DFT results

Within PBE+D3(BJ), InGaSeTe [P-3m1] is found to have a shear modulus (VRH average) of 15.72 GPa, an E_Hill of 39.61 GPa, a c11 of 63.41 GPa, a c12 of 19.40 GPa, a c13 of 12.20 GPa and a c33 of 40.60 GPa.

Within PBE+U, TlNiHf2F11 [P-1] is found to have a V/N of 15 Å^3/atom.

Within rev-vdW-DF2, Sb2O3 [Fd-3m] is found to have an effective mass of electrons of 0.56 m₀.

Within SCAN, ZrHfCN [R3m] (remark: doubtful: it includes the strain energy of another functional's geometry) is found to have an energy relative to the P2/m (form 1) phase of -6.420 meV atom⁻¹.

MnSr3O4F [Cc] was studied in PBE+U, where its formation energy equals -3.0 eV per atom.

Within DFT-PBE, the lead zirconium titanium oxide Pb3ZrTi2O9 [Pmm2] (biaxially strained by +0.8% in the (001) plane) is found to have an out-of-plane strain ε⊥ for the (001) orientation of -2.333 %.

Within vdW-DF-C09, A15 AuTi3 (biaxially strained by +1.6% in the (001) plane) is found to have a V/N of 16 Å^3/atom. Experiment gives unstrained AuTi3 (Pm-3n) a volume of 16.54 Å³/atom (diffraction).

Within DFT-PBEsol, Sn3P2S3 [P-62m] is found to have a formation energy of 0.2 eV per atom.

Within DFT-PBEsol, monoclinic AlGaO3 (+3.6% [010]/[001] shear strain) is found to have an elastic strain energy of 2.328 meV atom⁻¹ and a shear stress τ of 2.033 GPa.

Within DFT-r2SCAN, the cadmium tin oxide CdSn5O6 [P4mm] (remark: doubtful: the gap is so narrow that the bands may be inverted) is found to have an effective mass of electrons of 1.16 m₀.

Mg2GeSiO6 [R3] was studied in DFT-r2SCAN, where its computed band-gap energy equals 5.6 eV.

ordered Ge0.25Si0.75 [C2] (biaxially strained by -1.5% in the (001) plane) was studied in GFN1-xTB (tight binding) (remark: without LO-TO splitting), where its ω_max(Γ) equals 484 1/cm. In the lab, Ge0.25Si0.75 (diamond-type random alloy, Fd-3m) shows a highest zone-centre phonon of 502 cm⁻¹ (film, 300 K, Raman scattering).

the cadmium hafnium tin oxide Cd2HfSnO6 [P4/mmm] was studied in DFT-PBE, where its formation energy equals -1.7 eV per atom.

Within DFT-PBE, ordered Mg0.5Zn0.5O [P3m1] is found to have a relative energy vs. the Cm ordering with 56% heteroatomic pairs of 0.744 meV atom⁻¹.

Within PBE0, Cu3PS4 [Pmn21] (+4.5% shear strain between [100] and [001]) is found to have a computed band-gap energy of 2.9 eV.

Within HSE06@PBE, a sheet of platinum(IV) selenide (PtSe2) (uniaxial strain εyy = +2%, y in-plane and ⊥ shortest lattice vector) is found to have a computed Eg (direct) of 2.000 eV.

A sheet of GaInSSe (-1% in-plane biaxial strain) was studied in DFT-r2SCAN, where its avg. NN distance rNN equals 2.439 angstrom, its out-of-plane distance between the outermost atoms equals 5.205 angstrom, its smallest first-neighbour distance of sulfur equals 2.347 angstrom and its distance from S to its farthest first-shell neighbor equals 2.546 angstrom.

Within rev-vdW-DF2, B2 AlIr [Pm-3m] is found to have an isotropic Poisson ratio (VRH) of 0.328, a polycrystalline longitudinal sound velocity of 5.198 km/s, a transverse elastic wave velocity in the polycrystal of 2.629 km/s and an elastic Debye temperature θD of 367.8 K.

Within DFT-PBEsol, CaNiCl5 [C2/c] is found to have a Ni-site bond length averaged over the 6 nearest neighbours of 2.270 angstrom.

ZrTiNb2N4 [R3m] was studied in PET-OMat-S (machine-learned potential), where its V/N equals 11 Å^3/atom.

A sheet of GaSe (on the lattice of GaTe) was studied in DFT-PBE, where its IP equals 5.6 eV.

Within DFT (LDA), intermetallic GaZn [P4/mmm] is found to have a V/N of 16 Å^3/atom.

Within r²SCAN+D3(BJ), the barium calcium bismuth antimonide BaCaBi2Sb2 [Cm] is found to have an electronic density of states near the Fermi level (within about 0.2 eV) of 0.450 states/eV per atom.

the magnesium cadmium zinc oxide Mg2CdZn2O5 [R3m] (R3m-ordered, unlike-pair fraction 30%) was studied in DFT-PBE, where its ρ_calc equals 4.690 g/cm³, its avg. NN distance rNN equals 2.009 angstrom, its cell length a equals 3.321 angstrom and its lattice constant c equals 82.70 angstrom.

Within EAM (force field), intermetallic W2Ag [Fmmm] (-0.75% [100] uniaxial strain) is found to have an elastic strain energy of 0.749 meV atom⁻¹ and a uniaxial normal stress (compression negative) of -1.880 GPa.

Within DFT-PBEsol, the yttrium scandium nitride YSc4N5 [R-3m] (biaxially strained by -1.6% in the (10-10) plane) is found to have an elastic strain energy of 9.290 meV atom⁻¹ and an average of the two in-plane principal stresses (tension taken as positive) of -7.808 GPa.

Within DFT-PBE, HfVO4 [P-4m2] is found to have a largest local spin magnetic moment μ_spin of 1.038 μB.

Within DFT-PBEsol, InAlSc2Y2N6 [P2/m] (ε_biax = -4.5% in the (001) plane, all other strains zero) is found to have an elastic strain energy of 83.16 meV atom⁻¹ and an average of the two in-plane principal stresses (tension taken as positive) of -26.69 GPa.

Within mBJ, layered lithium niobite is found to have a hole conductivity effective mass (directional harmonic mean) of 0.785 m₀.

ordered In0.75Al0.25N [C2/m] (uniaxially strained by +2% along [010], zero transverse strain) was studied in DFT-PBE, where its computed band-gap energy equals 0.3 eV.

the tantalum tungsten molybdenum sulfide Ta2WMoS8 [Cm] (biaxially strained by +1.6% in the (001) plane) was studied in r²SCAN+D3(BJ), where its distance from W to its farthest first-shell neighbor equals 2.431 angstrom and its out-of-plane strain ε⊥ for the (001) orientation equals -0.735 %.

B2PN [P-4m2] (biaxially strained by -1.6% in the (001) plane) was studied in GW (G₀W₀@PBE), where its computed Eg (direct) equals 1.235 eV.